DFT results

formula & symmetry & case & functional & remark & result & expt. \\
\hline
η-AuSn$_{4}$ & Ccce & - & HISS & - & volume 25.0 Å3/atom & AuSn4 (Aea2): volume 24.84 Å³/atom (diffraction) \\
HgPb$_{2}$ZnTe$_{4}$ (mercury lead zinc telluride) & C2/m & - & DFT-HSE06 & doubtful & calculated min. direct gap 0.928 eV & - \\
Bi$_{2}$GeO$_{5}$ & Cmc2$_{1}$ & -0.75% biaxial strain parallel to (100) & DFT-r2SCAN & without LO-TO splitting & top zone-centre optical mode 853 cm-1 & - \\
W$_{2}$GeSi$_{3}$ & Amm2 & - & HISS & - & density of electronic states g(E) within roughly 0.2 eV on either side of the Fermi level 0.053 states/eV per atom & - \\
ReAlB$_{4}$ (rhenium aluminum boride) & P6/mmm & - & DFT-r2SCAN & - & density of electronic states g(E) within roughly 0.2 eV on either side of the Fermi level 0.305 states/eV per atom & - \\
Sr2ZrNbO6 & Pm & on the lattice of Sr2ZrTiO6 & DFT-HSE06 & - & density of electronic states g(E) within roughly 0.2 eV on either side of the Fermi level 0.123 states/eV per atom & - \\
Lu$_{2}$PbBr$_{2}$ (lutetium lead bromide) & R$\bar{3}$m & - & HSE06+D3(BJ) & - & formation energy per atom -1.41 eV per atom & - \\
BaLaPt$_{4}$ intermetallic & F$\bar{4}$3m & lattice fixed to that of CaLaPt$_{4}$ & HSE03 & - & density of electronic states g(E) within roughly 0.2 eV on either side of the Fermi level 0.554 states/eV per atom & - \\
Sr6SeSTe4 & C2/m, monoclinic & - & DFT-HSE06 & doubtful: it includes the strain energy of another functional's geometry & formation energy referenced to the P$\bar{3}$m1 phases of Sr$_{3}$SeTe$_{2}$ and Sr$_{3}$STe$_{2}$ 1.130 meV atom⁻¹ & - \\
CrTiSi$_{3}$C$_{5}$ & P3m1 & - & N12 & - & maximum local spin moment 1.877 μB & - \\
Pb$_{2}$CdSnSe$_{4}$ (lead cadmium tin selenide) & R3m & - & MACE-MPA-0 (machine-learned potential) & - & C$_{44}$ 21.93 GPa; polycrystalline Poisson's ratio ν (Hill average) 0.342; v$_{L}$ (polycrystal) 3.123 km s⁻¹; transverse elastic wave velocity in the polycrystal 1.529 km s⁻¹; Debye temperature Θ$_{D}$ from the average sound velocity 168.8 K & - \\
Ti$_{4}$MoIr$_{3}$ intermetallic & P4/mmm & - & DFT-PBEsol & - & mass per unit volume 12.15 g/cm³; average nearest-neighbor distance 2.653 Å; lattice constant a 3.113 Å; unit-cell parameter c 12.18 Å; avg. NN distance at the Ir site (8 neighbors) 2.684 Å & - \\
Si$_{5}$Sn & I$\bar{4}$m2 & - & vdW-DF3-opt2 & - & lowest Γ-point phonon frequency excluding acoustic modes (imaginary reported as negative) 81.76 cm-1 & - \\
Na$_{4}$BaAs$_{2}$ (sodium barium arsenide) & R$\bar{3}$m & - & evGW@r2SCAN & - & calculated band gap E$_{g}$ 1.60 eV & - \\
Na4ZnAsP & R3m & - & PET-OMat-S (machine-learned potential) & - & G$_{H}$ 12.27 GPa; E$_{Hill}$ 31.18 GPa; highest phonon frequency at q = 0 for the cell used in the calculation 391.6 cm-1; formation energy referenced to the R$\bar{3}$m phases of Na$_{4}$ZnAs$_{2}$ and Na$_{4}$ZnP$_{2}$ 1.266 meV atom⁻¹; polycrystalline Poisson's ratio ν (Hill average) 0.271; v$_{L}$ (polycrystal) 4.055 km s⁻¹ & - \\
TaVWRu intermetallic & P4mm & - & DFT-PBEsol & without LO-TO splitting & top zone-centre optical mode 307 cm-1 & - \\